First-principles data

Calculations on a Na-on-Ga substitution (Na_Ga) (site 1 of 2) in 3R-GaSe (site fraction 1/14) with DD-r2SCANH yield a calculated widest gap near the Fermi level of 1.351 eV and a calculated gap between filled and empty levels of 1.351 eV. As measured, undoped GaSe (R3m) has a band gap of 2.0 eV.